Computed values

PET-OMat-S (machine-learned potential) run on InAl2B2As5 (No. 160), +3.38% [11-20]/[0001] shear strain finished: lowest zone-center optical phonon frequency (negative if imaginary) = 35.31 cm-1
EAM (force field) run on TiAgAl5 (P4/mmm) finished: lowest zone-center optical phonon frequency (negative if imaginary) = 91.99 cm-1
PET-OMAD-S (machine-learned potential) run on KCl2 (No. 12) finished: lowest zone-center optical phonon frequency (negative if imaginary) = 41.27 cm-1
r²SCAN run on B8 BaO, initial structure: P63/mmc finished: lowest zone-center optical phonon frequency (negative if imaginary) = 79.17 cm-1, average lattice thermal conductivity at room temperature = 4.651 W m⁻¹ K⁻¹, κL (⊥ c, 300 K) = 4.372 W m⁻¹ K⁻¹, κL,c(300 K) = 5.210 W m⁻¹ K⁻¹, average lattice thermal conductivity of the isotopically pure crystal at room temperature = 4.663 W m⁻¹ K⁻¹ [experimental value: BaO (Fm-3m): thermal conductivity 2.3 W/(m K) (300 K), thermal conductivity 3 W/(m K) (300 K, experimental value quoted from Landolt-Börnstein)]
GGA-PBEsol run on wurtz-kesterite Cu2ZnSiS4 finished: lowest zone-center optical phonon frequency (negative if imaginary) = 67.74 cm-1
HSE run on Y2RuPtZn (No. 44) finished: lowest zone-center optical phonon frequency (negative if imaginary) = 108.5 cm-1
GGA-PBEsol run on La2AlTe (No. 63), using the La2InTe cell parameters finished: lowest zone-center optical phonon frequency (negative if imaginary) = 36.67 cm-1
r2SCAN+rVV10 run on Ca3Tl3SeS2Cl3 (No. 8) finished: lowest zone-center optical phonon frequency (negative if imaginary) = 41.76 cm-1
HSE run on FeIr2Cd3 (P4/mmm) (remark: not the ground state) finished: lowest zone-center optical phonon frequency (negative if imaginary) = 76.89 cm-1
r²SCAN run on K2AgOBr (No. 123) finished: lowest zone-center optical phonon frequency (negative if imaginary) = 45.87 cm-1
GGA-PBEsol run on Mg2NiGa3 (Pmm2) finished: lowest zone-center optical phonon frequency (negative if imaginary) = 43.46 cm-1
GAM run on NiPtAl2 (P4/mmm), +0.8% uniaxial strain along [001] finished: lowest zone-center optical phonon frequency (negative if imaginary) = 126.6 cm-1
PET-MAD-S 1.6 (machine-learned potential) run on Cu2ZnSnO4 (C2/m) finished: lowest zone-center optical phonon frequency (negative if imaginary) = 100.5 cm-1, average lattice thermal conductivity at room temperature = 8.380 W m⁻¹ K⁻¹, average lattice thermal conductivity of the isotopically pure crystal at room temperature = 8.505 W m⁻¹ K⁻¹
GGA-PBEsol run on chalcopyrite CuInTe2, uniaxially strained by -3% along [100], zero transverse strain finished: lowest zone-center optical phonon frequency (negative if imaginary) = 44.39 cm-1
r²SCAN run on MoCr8 (No. 139) finished: lowest zone-center optical phonon frequency (negative if imaginary) = 165.4 cm-1
PET-MAD-S 1.6 (machine-learned potential) run on Cd2OS (No. 156), pressure: 1 GPa finished: lowest zone-center optical phonon frequency (negative if imaginary) = 40.47 cm-1